Within DFT-HSE06, InLa4Te3 in I4/mmm is found to have a calculated band gap of 0.00 eV.

Within WC, the (100) surface of AgCuSb in P4/nmm (12.5 Å film) is found to have a calculated band gap of 0.00 eV.

Within DFT-HSE06, SnCdPbTe3 in Imm2 is found to have a calculated band gap of 0.00 eV.

CeAl2Ge2 in P-3m1 was studied in HSEsol, where its calculated band gap equals 0.00 eV.

Within DFT (LDA), a Zn3Cd3S4Se2(100) slab in C2 (18.1 Å slab) is found to have a calculated band gap of 1.31 eV.

a Ga4Co5Mg(101) slab in P4/mmm (11.2 Å slab) was studied in GAM, where its calculated band gap equals 0.00 eV.

Cu3NiSe4 in P-43m was studied in PBEsol+DMFT, where its calculated band gap equals 0.00 eV.

Within HSE03, Ag3AuLa3 in Imm2 is found to have a calculated band gap of 0.00 eV.

Within MS0, a GaBNP(11-20) slab in P3m1 (6.4 Å slab) is found to have a calculated band gap of 1.91 eV.

an Ag5Au6Ge(010) slab in C2/m (4.3 Å slab) was studied in DFT-HSE06, where its calculated band gap equals 0.00 eV.

Within MS-PBEl, the (110) surface of SnS in I4/m (11.8 Å film) is found to have a calculated band gap of 1.56 eV. When bulk SnS (alpha-SnS, orthorhombic Pnma) is measured, the band gap is 1.05 eV.

Mg3CaB16 in Pm was studied in DFT-HSE06, where its calculated band gap equals 0.58 eV.

SnPS3 in R-3 was studied in HSEsol, where its calculated band gap equals 2.05 eV.

a TlLaSSe(11-20) slab in R3m (4.3 Å slab) was studied in DFT-PBEsol, where its calculated band gap equals 2.40 eV.

Ge3Sn2C3 in Fmm2 was studied in PBEsol+D3(BJ), where its calculated band gap equals 0.00 eV.

Within TASK, a (110) film of InPd2Zr (thickness ~7 Å, Ga replacing the outermost In atoms) is found to have a calculated band gap of 0.00 eV.

The (11-20) surface of HfTiNbN3 in P3m1 (7.7 Å film) was studied in BLYP, where its calculated band gap equals 0.00 eV.

The (100) surface of ferruccite (NaBF4) in Cmcm (3.4 Å film) was studied in r²SCAN+D4, where its calculated band gap equals 8.74 eV.

Within DFT-HSE06, a Cu7Rh3(110) slab in C2/m (10.5 Å slab) is found to have a calculated band gap of 0.00 eV.

Within DSH, CdCuCsSeS in C2/m is found to have a calculated band gap of 3.85 eV.

Within DFT-HSE06, the (100) surface of In4GaAs2Sb3 in I-4m2 (4.4 Å film) is found to have a calculated band gap of 1.03 eV.

Within WC, macedonite (TiPbO3) is found to have a calculated band gap of 1.89 eV.

an InCuPtMg(110) slab in F-43m (6.7 Å slab) was studied in DFT-HSE06, where its calculated band gap equals 0.00 eV.

Within vdW-DF2, HgSnPb2Te4 in P2/m is found to have a calculated band gap of 0.00 eV.